Calculated properties

r²SCAN gives ordered MgS0.5Se0.5 (space group R3m) an atomic volume of 24.3 A^3/atom. GGA-PBEsol gives MnCo (space group P4/mmm) (-3% biaxial strain in the (110) plane) an atomic volume of 9.8 A^3/atom. MACE-MPA-0 (machine-learned potential) gives AlBiO4 (space group P3121) an atomic volume of 16.2 A^3/atom. r²SCAN gives Zr2WVO8 (space group Cmmm) (-1.5% biaxial strain in the (001) plane) an atomic volume of 11.8 A^3/atom. PET-MAD-S 1.6 (machine-learned potential) gives TiTa2NbC4 (space group R3m) (-1% biaxial strain in the (0001) plane) an atomic volume of 10.8 A^3/atom. GGA-PBEsol predicts that NiW (space group Pmm2) (-1.5% biaxial strain in the (001) plane) has an atomic volume of 12.9 A^3/atom. MACE-MPA-0 (machine-learned potential) predicts that Ir8GeSi7 (space group R3) has an atomic volume of 13.4 A^3/atom. GGA-PBE predicts that α-silicon nitride (space group P31c) has an atomic volume of 10.7 A^3/atom. Measurements on it find a volume of 10.49 Å³/atom (diffraction). GGA-PBEsol predicts that Cu2Co3Ni3 (space group P4mm) has an atomic volume of 10.6 A^3/atom. EAM (force field) predicts that PtNiCu2 (space group R3m) (+1% biaxial strain in the (10-10) plane) has an atomic volume of 12.3 A^3/atom. SevenNet-l3i5+D3(BJ) (machine-learned potential) predicts that Cd2Zn3S5 (space group R3m) has an atomic volume of 21.7 A^3/atom. GGA-PBEsol gives Mn2ZnAl (space group P4/mmm) an atomic volume of 12.8 A^3/atom.